DFT results

GGA-PBEsol predicts that CsH$_{4}$MgRb [Cmcm, orthorhombic] has a m$_{h}$* (harmonic average over directions) of 1.126 m₀, a G$_{Hill}$ of 13.59 GPa, a modulus of elasticity (Hill average) of 32.89 GPa, a ν$_{VRH}$ of 0.210 and a polycrystalline longitudinal sound velocity of 3.369 km s⁻¹.
BEEF-vdW predicts that Se$_{8}$TaTi$_{3}$ [P-3m1, trigonal] (remark: doubtful: it includes the strain energy of another functional's geometry) has a formation energy from the elements of -1.00 eV/atom.
GGA-PBEsol gives YSc2In2N5 [R3m] (+2.25% uniaxial strain along [0001], other dimensions held) a m$_{h}$* (harmonic average over directions) of 0.414 m₀, a strain-induced change in total energy of 6.429 meV per atom and a uniaxial stress (tension positive) of 7.637 GPa.
evGW@r2SCAN gives CsMnSb [P4/nmm, tetragonal] a computed band gap E$_{g}$ of 1.10 eV.
LDA gives AlBiO3 [C2/m] (+2% biaxial strain in the (001) plane) (remark: doubtful) a m$_{h}$* (harmonic average over directions) of 2.189 m₀.
MN15-L gives Au$_{2}$CuIn$_{2}$ [C2/m, monoclinic] a DOS within ~0.2 eV of E$_{F}$ of 0.281 states/eV per atom.
vdW-DF-C09 predicts that Hg$_{2}$MgTe$_{4}$Zn [I-4, tetragonal] has an average electron effective mass of 0.06 m₀.
LAK predicts that BiCrO$_{3}$ [Pm-3m, cubic] has a computed band gap E$_{g}$ of 0.50 eV. When BiCrO3 (monoclinic distorted perovskite, C2/c) is measured, the band gap is 1.4 eV (powder, soft X-ray emission and absorption).
GGA-PBEsol predicts that a nanosheet of Au$_{3}$Ga$_{3}$Se$_{4}$Te$_{2}$ (remark: doubtful) has a work function φ of 5.22 eV.
MS0 predicts that I$_{6}$NbV [P-31m, trigonal] has a magnetization M of 0.25 Bohr magnetons per atom.
SevenNet-l3i5 (machine-learned potential) predicts that RuCu4Ni [Amm2] has a cell volume per atom of 12.2 Å³ per atom.
GGA-PBEsol gives CoLaSi [P4/nmm, tetragonal] a cell volume per atom of 19.1 Å³ per atom.
HSE predicts that RhTa$_{5}$ [Cmmm, orthorhombic] (uniaxial [100] strain of +3%, laterally clamped) has a DOS within ~0.2 eV of E$_{F}$ of 0.574 states/eV per atom, a strain-induced change in total energy of 14.49 meV per atom and a uniaxial stress (tension positive) of 8.415 GPa.
HSE gives 2H-CrCuO$_{2}$ a maximum local spin moment of 2.892 μB. Measurements on CrCuO2 (R-3m) find an ordered moment of 2.8 μB (single crystal, for Cr, 5 K, neutron diffraction).
optB86b-vdW predicts that MgO$_{6}$PbTaY [F-43m, cubic] has an average electron effective mass of 0.79 m₀.
BEEF-vdW gives Pt3Te2 [Cmcm] a formation energy from the elements of -0.07 eV/atom.
TPSS gives CS2 [P42/mnm] (remark: doubtful) an average electron effective mass of 1.50 m₀.
HSE predicts that As$_{2}$PbSi [I-42d, tetragonal] (remark: doubtful: it includes the strain energy of another functional's geometry) has a formation energy from the elements of 0.01 eV/atom.
r²SCAN predicts that GeO$_{2}$S$_{2}$Sr$_{2}$ [C2/m, monoclinic] has a ⟨d$_{NN}$⟩ (Ge site, 2-fold coordination) of 1.775 Å.
rMS-RPBEl predicts that GaIn$_{5}$Sb$_{6}$ [C222, orthorhombic] ((010) biaxial strain, ε = +3%) has a cell volume per atom of 35.7 Å³ per atom.
HSE gives Rh$_{2}$Sn$_{2}$U [I4/mmm, tetragonal] (remark: not the ground state) a cell volume per atom of 21.3 Å³ per atom.
HSE06+D3(BJ) predicts that PSe$_{2}$Sn$_{2}$ [R-3m, rhombohedral] has a DOS within ~0.2 eV of E$_{F}$ of 0.189 states/eV per atom.
HSE gives CdCl$_{6}$CsSc [P312, trigonal] a formation energy from the elements of -1.94 eV/atom.
MS2 predicts that BaBrO$_{6}$Rh [P312, trigonal] has an average electron effective mass of 1.88 m₀.